First-principles data

Within rev-vdW-DF2, the (11-20) surface of hcp Y in P63/mmc (7.2 Å film) is found to have a DOS within ~0.2 eV of EF of 1.863 states/eV per atom.
Within HSE06 hybrid DFT, the indium mononitride(11-20) surface (5.3 Å thick film) is found to have a CBM depth below vacuum of 4.58 eV. In experiments on InN (P63mc), the electron affinity is 5.7 eV.
Within DFT-LDA, the B1 lithium hydride(110) surface (9.9 Å thick film) is found to have a computed band-gap energy of 2.56 eV.
Within r2SCAN meta-GGA, the NaY2ScS4(010) surface in C2/m (9.7 Å thick film) (remark: doubtful: it includes the strain energy of another functional's geometry) is found to have a surface energy γ of 1.07 J m-2.
Within DFT (PBE), the WGeSi(100) surface in I4mm (6.6 Å thick film) is found to have a WF of 4.82 eV.
manganese thiophosphate in C2/m was studied in SevenNet-0 (machine-learned potential) (remark: not the ground state; doubtful: it includes the strain energy of another functional's geometry), where its E_f equals -0.39 eV/atom.
lanthanum yttriate in P3m1 was studied in SevenNet-0 (machine-learned potential), where its cell volume per atom equals 15.3 Å³ per atom.
A 2D sheet of Sc2Ge2Se5 in P-3m1 (2 ML) was studied in rVV10, where its E_vac − E_VBM equals 5.99 eV.
Within PBE+D3(BJ), a sheet of NbMoS4 in C2/m (2 layers) is found to have a WF of 6.06 eV.
Within AM05, the (110) surface of SrCa in P4/mmm (8.6 Å film) is found to have a surface energy γ of 0.42 J m-2.
The (11-20) surface of Al2Cu in P-3m1 (7.1 Å film) was studied in DFT (PBEsol), where its surface energy γ equals 1.27 J m-2.
A 2D sheet of CrNbS2Se2 in P2/m (2 ML) was studied in vdW-DF, where its computed band-gap energy equals 0.00 eV.
PtTe in P63/mmc was studied in DFT (PBEsol), where its cell volume per atom equals 21.4 Å³ per atom. In experiments on PtTe (P63/mmc), the volume is 19.93 Å³/atom (diffraction).
Within DFT (PBEsol), a neutral zinc-on-magnesium antisite defect in ordered Mg0.5Zn0.5SiN2 in Pc (32-atom host supercell, chemical potentials taken from the elemental phases) is found to have a defect formation enthalpy ΔHf of 1.56 eV.
Within DFT (PBE), the (0001) surface of corundum-type In2O3 in R-3c (9.7 Å film) is found to have a computed lowest direct bandgap of 1.468 eV. Measurements on In2O3 (Ia-3) find an optical gap of 3.75 eV (undoped).
Within DFT (PBE), the BeHg2Zn2Te5(11-20) surface in R3m (8.8 Å thick film) is found to have an E_vac − E_VBM of 5.16 eV.